Calculated properties

Within HSE06@PBE, ordered Ba₀.₅Sr₀.₅Cl₂ in P4/mmm is found to have a calculated band-gap energy of 6.46 eV. Experimentally, HfO2 (phase not stated) has a band gap of 6.0 eV (gate oxide). Within LAK, rutile HfO2 in P42/mnm (+1% biaxial strain in the (001) plane) is found to have a calculated band-gap energy of 4.51 eV. Measurements on Sr2TiO4 (I4/mmm) find a band gap of 3.52 eV (powder, 295 K, diffuse reflectance). Within GW (G0W0 from PBE), Ruddlesden-Popper Sr2TiO4 in I4/mmm is found to have a calculated band-gap energy of 3.85 eV. When unstrained NbP (non-centrosymmetric tetragonal, I41md) is measured, the band gap is 0 eV (metallic, no gap). NbP in I4₁md (-0.8% equibiaxial strain in (001)) was studied in HSE06 (remark: doubtful: the step to a band edge, which was taken from another method's bands, may not hold here), where its calculated band-gap energy equals 0.00 eV. CdZnAsF in P-6m2 (at 6 GPa) was studied in HSEsol, where its calculated band-gap energy equals 0.00 eV. Within r2SCAN, BeZn₃S₄ in P3m1 is found to have a calculated band-gap energy of 3.29 eV. Within PBE0, TaNbO₅ in Pm (-2.25% strain along the [100] axis, no transverse cell relaxation) is found to have a calculated band-gap energy of 3.79 eV. As measured, unstrained ZnV2O6 (C2/m) has a band gap of 2.09 eV (powder, diffuse reflectance). Within PBE0, ZnV₂O₆ in C2 (+2.4% equibiaxial strain in (001)) (remark: doubtful: this method may have relaxed the cell to another structure than the given one) is found to have a calculated band-gap energy of 4.74 eV. Measurements on Pb0.5Sr0.5TiO3 (alloy) find an optical gap of 3.55 eV (film). Within r2SCAN, SrPbTi2O6 in P4mm (at 2.5 GPa) is found to have a calculated band-gap energy of 1.95 eV. Within HSE06, a 2D sheet of ordered Hf₀.₅Zr₀.₅S₂ is found to have a calculated band-gap energy of 1.91 eV. CaCu₂O₂ in I4₁/amd (-1% equibiaxial strain in (001)) was studied in PBE+D3(BJ), where its calculated band-gap energy equals 1.51 eV. Within r2SCAN, Pt3PdGe4 in Pm (-2% uniaxial strain along [010]) is found to have a calculated band-gap energy of 0.00 eV.